We ran r²SCAN on Cu2O3S (P21/c) and found that its volume per atom is 11 A^3/atom. We ran PET-OMat-S (machine-learned potential) on Cd2S2SeTeZn2 (Aem2) and found that its ΔHf is -0.6 eV per atom. In experiments on Ba2F6Ni (tetragonal, I4/mmm), the ordered moment is 1.9 μB (for Ni, 4.2 K). We ran r²SCAN+SOC on Ba2F6Ni (P-3m1) and found that its maximum local spin moment is 1.743 μ_B and its largest single-atom μ_orb (magnitude) is 0.085 μ_B. When C2ClNO (P-1) (at 1.5 GPa) is calculated with r²SCAN+D3(BJ), the me* is 2.68 mₑ. We ran GGA-PBEsol on Al5Pd2Pt (I4/mmm) and found that its volume per atom is 14 A^3/atom. We ran GGA-PBEsol on CdPb6STe6 (R3m) (under biaxial strain of +0.5% in the (0001) plane) and found that its calculated electronic band gap is 0.5 eV. We ran HSE on AlPt7 (Fm-3m) (+1% strain applied along the [111] axis) and found that its calculated electronic band gap is 0.0 eV. When C6H14P4O4Te2 (P-1) (under biaxial strain of -1.2% in the (001) plane) is calculated with PET-MAD-S 1.6+D3(BJ) (machine-learned potential), the volume per atom is 13 A^3/atom. Experimentally, ZnWO4 (P2/c) at ambient pressure has a volume of 11.03 Å³/atom (diffraction). We ran r²SCAN on zinc tungstate (P2/c) (at 5 gigapascals) and found that its volume per atom is 11 A^3/atom. We ran HSE on Mo2N4Na8O3S (P1) (at 7.5 gigapascals) and found that its calculated electronic band gap is 3.7 eV. When silver tetracyanoborate (P-43m) (at 1.5 gigapascals) is calculated with HSE, the volume per atom is 19 A^3/atom. We ran PET-MAD-S 1.6 (machine-learned potential) on Y5AgSe8 (I-4) and found that its ΔHf is -1.9 eV per atom.